DFT results

LaGaSe2 (Pm) | PBEsol | theoretical widest gap in the density of states around EF: 0.311 eV | theoretical gap between the highest occupied and lowest unoccupied levels: 0.311 eV
Ga5InAs5Sb (No. 6), Cu_i[0] center, cell size N_atoms = 24 | HSE06 | theoretical widest gap in the density of states around EF: 0.344 eV | theoretical gap between the highest occupied and lowest unoccupied levels: 0.000 eV
Pb3O4 (No. 135) | HSE06 | theoretical widest gap in the density of states around EF: 2.096 eV | theoretical gap between the highest occupied and lowest unoccupied levels: 2.096 eV [lab value: band gap = 2.14 eV (red lead)]
GaMnLa3Se7 (No. 173), Te_Se center (site 2 of 3), substituted fraction x = 1/28 | HSE06 (remark: not the ground state) | theoretical widest gap in the density of states around EF: 2.431 eV | theoretical gap between the highest occupied and lowest unoccupied levels: 2.431 eV | net μ_spin per cell: 20 Bohr magnetons | largest local spin magnetic moment μ_spin: 4.564 Bohr magnetons
wurtzite InAs (P63mc), Ta substituting for In, 6.25% Ta | HSE06 (remark: doubtful: the moment doesn't fit the electron count, so bands are partly filled on this k-mesh) | theoretical widest gap in the density of states around EF: 0.545 eV | theoretical gap between the highest occupied and lowest unoccupied levels: 0.000 eV | net μ_spin per cell: 1.75 Bohr magnetons | largest local spin magnetic moment μ_spin: 1.077 Bohr magnetons [lab value: InAs (wurtzite, P63mc): band gap = 0.44 eV (nanostructure, 300 K, polarized photocurrent spectroscopy)]
monoclinic BaCO3 | evGW0@PBEsol | theoretical widest gap in the density of states around EF: 6.763 eV | theoretical gap between the highest occupied and lowest unoccupied levels: 6.763 eV
TaN (No. 109), P_N center, substituted fraction x = 1/18 | GW (G0W0 from r²SCAN) (remark: doubtful: the k-points may have missed a band edge, or a crossing of bands) | theoretical widest gap in the density of states around EF: 0.633 eV | theoretical gap between the highest occupied and lowest unoccupied levels: 0.633 eV [lab value: undoped TaN (ε, hexagonal B35): band gap = 0 eV (a metal, no gap)]
AuSr8P5 (No. 82), Va_Sr[0] center (site 2 of 2), cell size N_atoms = 28 | MS1 | theoretical widest gap in the density of states around EF: 0.991 eV | theoretical gap between the highest occupied and lowest unoccupied levels: 0.000 eV
Zn6SSe2Te3 (No. 6) | LDA | theoretical widest gap in the density of states around EF: 0.828 eV | theoretical gap between the highest occupied and lowest unoccupied levels: 0.828 eV
CoCaNaH6 (No. 216), Va_Na[0] center, cell size N_atoms = 36 | r²SCAN+rVV10 | theoretical widest gap in the density of states around EF: 2.132 eV | theoretical gap between the highest occupied and lowest unoccupied levels: 0.000 eV
AlInI4 (No. 11), Va_I[0] center (site 4 of 6), cell size N_atoms = 24 | HSE06 | theoretical widest gap in the density of states around EF: 1.705 eV | theoretical gap between the highest occupied and lowest unoccupied levels: 1.705 eV | net μ_spin per cell: 1 Bohr magnetons | largest local spin magnetic moment μ_spin: 0.299 Bohr magnetons
Al3In3P2As4 (No. 21) | r²SCAN50 | theoretical widest gap in the density of states around EF: 4.171 eV | theoretical gap between the highest occupied and lowest unoccupied levels: 4.171 eV
LuH2O2Cl (Pnma), S substituting for O (site 1 of 2), 1 in 16 | r²SCAN | theoretical widest gap in the density of states around EF: 4.633 eV | theoretical gap between the highest occupied and lowest unoccupied levels: 4.633 eV
La3SiN3O2 (Fmm2), F substituting for O (14-fold site), 1 in 8 | r²SCAN | theoretical widest gap in the density of states around EF: 1.773 eV | theoretical gap between the highest occupied and lowest unoccupied levels: 0.000 eV
C (No. 227), Va_C[0] center, cell size N_atoms = 54 | r²SCAN | theoretical widest gap in the density of states around EF: 2.177 eV | theoretical gap between the highest occupied and lowest unoccupied levels: 0.000 eV [lab value: undoped C (diamond, Fd-3m): band gap = 5.3 eV (0 K)]
Sn2ZrHfS8 (No. 12), Va_S[0] center (next to 1 Hf, 1 Sn and 1 Zr), cell size N_atoms = 24 | DD-RSH-CAM | theoretical widest gap in the density of states around EF: 0.494 eV | theoretical gap between the highest occupied and lowest unoccupied levels: 0.494 eV